DFT results

Within r2SCAN+D3(BJ)-ATM, CsLuRuH6 (No. 216) is found to have a formation energy of -0.20 eV/atom.
Ti3Ir2CuGa2Al (No. 38) was studied in PBEsol, where its volume equals 14.5 Å³/atom.
Within SCAN, LiTaRuGe (No. 216) is found to have an electron effective mass of 0.36 m_e.
Within HSE12s, Ti3NbMoGe3 (No. 99) is found to have a magnetic moment of 0.23 μB/atom.
Pt2In2B (No. 71) was studied in r2SCAN, where its formation energy equals -0.25 eV/atom.
BeZn5S3Te3 (P3m1) was studied in r2SCAN, where its hole mass (harmonic mean over directions) equals 0.329 m_e.
Within r2SCAN, CuAu-I-type PtMn (uniaxial strain ε = +0.8% along [001]) (remark: doubtful: the run may have ended in a false, metastable or unconverged electronic or spin state) is found to have a density of states within about 0.4 eV of the Fermi level of 0.344 states/eV per atom, a highest zone-centre vibration of the computed cell of 219.2 cm⁻¹ and a largest spin moment on one atom of 4.109 μB. When unstrained PtMn (tetragonal, P4/mmm) is measured, the ordered moment is 4.3 μB (for Mn, 290 K).
6H-silicon carbide (No. 186) ((10-10) in-plane biaxial strain of +1%) was studied in PBEsol+D3(BJ), where its volume equals 10.3 Å³/atom. In the lab, unstrained SiC (6-layer polytype, P63mc) shows a volume of 10.36 Å³/atom (diffraction).
Ti5AlC2 (P-6m2) (on the lattice of Zr5AlC2) was studied in HSE06, where its computed band gap equals 0.00 eV.
Within rVV10, AuH4WNS4 (No. 82) is found to have an electron effective mass of 2.41 m_e.
SrThF6 (No. 225) was studied in PBEsol, where its static dielectric constant equals 5.1.
Within MACE-MPA-0 (machine-learned potential), Zn3Al2S5Se (R3) (remark: without LO-TO splitting) is found to have a highest zone-center phonon of 405 cm-1.
Within DD-RSH-CAM, Ga3Al3Sb5As (No. 156) is found to have a computed band gap of 0.59 eV.
Within MACE-MPA-0 (machine-learned potential), InB3P4 (No. 8) is found to have a formation energy of -0.04 eV/atom.
Within PBEsol, Pd4AuGaP (No. 123) (remark: doubtful) is found to have a density of states within about 0.2 eV of the Fermi level of 0.360 states/eV per atom.
Within LDA, TaB2 (P63/mmc) is found to have a formation energy of -0.71 eV/atom. In the lab, TaB2 (P6/mmm) shows a formation enthalpy of -50 kcal/mol (298 K).